Task: estimate the HSEsol result for LiNO3 (space group R-3c).
Answer: calculated smallest direct gap 5.385 eV

Q: What does DFT-PBEsol give for tetragonal ordered Hf0.5Ti0.5O2 (space group I41md)?
A: The calculated smallest direct gap is 2.482 eV.

Q: What does GW (G₀W₀@PBE) give for zinc-blende ZnS (space group F-43m)?
A: The calculated smallest direct gap is 3.154 eV.
In the lab, it shows a band gap of 3.54 eV (β, 300 K).

Task: estimate the RPBE result for cubic MgO (space group Fm-3m) (+2.4% isotropic strain within the (111) plane).
Answer: calculated smallest direct gap 3.620 eV
Measurements on unstrained MgO (NaCl type, Fm-3m) find a band gap of 8.0 eV.

Q: What does HSE06@PBE give for monoclinic Mg5HgSTe2Se3 (space group Cm) (+2.4% isotropic strain within the (100) plane)?
A: The calculated smallest direct gap is 2.063 eV.

Q: What does DFT-PBEsol give for tetragonal SiS2 (space group I-42d) (+1.5% isotropic strain within the (001) plane)?
A: The calculated smallest direct gap is 3.053 eV.

Task: estimate the HSE06@PBE result for trigonal CsAu3PCl (space group P3m1).
Answer: calculated smallest direct gap 1.227 eV

Q: What does LDA (VWN) give for tetragonal Mg2CdZnO4 (space group P4/mmm) (-1.5% isotropic strain within the (001) plane)?
A: The calculated smallest direct gap is 2.318 eV.

Q: What does DFT-PBE give for a 2D sheet of ordered Hf0.75Ti0.25S2 (+1% in-plane biaxial strain)?
A: The calculated smallest direct gap is 0.658 eV.

Task: estimate the GW (G₀W₀@PBE) result for tetragonal BaCaTi2O6 (space group P4mm) (-1.5% isotropic strain within the (001) plane).
Answer: calculated smallest direct gap 4.197 eV

Q: What does HSE06@PBE give for β-Si3N4 (at 5 gigapascals)?
A: The calculated smallest direct gap is 6.108 eV.
As measured, Si3N4 (cubic spinel, Fd-3m) at ambient pressure has a band gap of 4.8 eV (powder, soft X-ray absorption and emission spectroscopy).

Q: What does rVV10 give for trigonal Ge2SbInTe5 (space group P3m1)?
A: The calculated smallest direct gap is 0.587 eV.

Task: estimate the LDA+U result for tetragonal Pb2ZrTiO6 (space group P4/mmm).
Answer: calculated smallest direct gap 2.051 eV

Q: What does DFT (LDA) give for wurtzite BN ((0001) biaxial strain, ε∥ = +1.5%, ε⊥ = 0)?
A: The calculated smallest direct gap is 7.936 eV.
As measured, BN (hexagonal (layered), P63/mmc) has a smallest direct gap of 6.42 eV (film, 300 K, photocurrent excitation spectroscopy).

Q: What does HSE06@PBE give for Cd4S3Se (space group Cm) (at 4 GPa)?
A: The calculated smallest direct gap is 1.894 eV.

Q: What does DFT-HSE06 give for orthorhombic ordered Hf0.75Ti0.25O2 (space group C222)?
A: The calculated smallest direct gap is 4.602 eV.

Task: estimate the DFT-r2SCAN result for tetragonal Ba3Ti2SnO9 (space group P4/mmm) (at 12 gigapascals).
Answer: calculated smallest direct gap 2.410 eV

Task: estimate the HSE06@PBE result for cubic BaZrO3 ((001) biaxial strain, ε∥ = -2.25%, ε⊥ = 0).
Answer: calculated smallest direct gap 5.262 eV
Experimentally, unstrained BaZrO3 (cubic perovskite, Pm-3m) has a smallest direct gap of 5.3 eV (Γ-Γ).

Q: What does HSE06@PBE give for Cd3Be3SSe5 (space group P3m1) (-1.5% biaxial strain in the (0001) plane)?
A: The calculated smallest direct gap is 1.610 eV.

Q: What does HSE06@PBE give for CdCl2 (space group R-3m) (+2% biaxial strain in the (0001) plane)?
A: The calculated smallest direct gap is 4.714 eV.
When unstrained CdCl2 (R-3m) is measured, the band gap is 6.4 eV (single crystal, near-normal-incidence reflectance).

Task: estimate the DFT-PBE result for a 2D sheet of CdS.
Answer: calculated smallest direct gap 2.034 eV

Task: estimate the HSE06@PBE result for monoclinic SnSi2 (space group Cm).
Answer: calculated smallest direct gap 1.023 eV

Task: estimate the GLLB-SC result for wurtzite AlSb.
Answer: calculated smallest direct gap 1.826 eV
Measurements on AlSb (zincblende, F-43m) find a smallest direct gap of 2.22 eV (298 K, electroreflectance).

Task: estimate the B3LYP result for TiSi2O6 (space group C2) (+2% uniaxial strain along [010]).
Answer: calculated smallest direct gap 6.449 eV